compound & space group & theory & remark & enthalpy of formation [eV per atom] & expt. \\
\hline
IrCoGeSi & P21 & r2SCAN & doubtful: it includes the strain energy of another functional's geometry & -0.27 & - \\
Bi4AsTe4I & C2/m & PBE & - & -0.17 & - \\
AuCuIn & Cmcm & PBE & - & -0.05 & - \\
InAlTe2 & P-6m2 & rSCAN & doubtful: it includes the strain energy of another functional's geometry & -0.46 & - \\
In3Ga2P3SbAs & Pm & PBE & - & -0.21 & - \\
M'-YTaO4 & P2/c & PBE & doubtful: it includes the strain energy of another functional's geometry & -3.34 & formation enthalpy -2067 kJ/mol, or -3.571 eV/atom (M' monoclinic, powder, 298 K, oxide melt solution calorimetry with literature oxide enthalpies) \\
Sc3AlInN5 & Cm & LDA & doubtful: it includes the strain energy of another functional's geometry & -1.61 & - \\
NiPdSi2 & Pmn21 & PET-OMat-S (machine-learned potential) & - & -0.45 & - \\
B4P3N & P-43m & PBE & - & -0.28 & - \\
RuNiGeSi & P21 & PBE & doubtful: it includes the strain energy of another functional's geometry & -0.36 & - \\
In4Sb3P & P-43m & PBE & - & -0.12 & - \\
NiSi & Pmmn & r2SCAN & - & -0.42 & NiSi (Pnma): formation enthalpy -0.447 eV/atom \\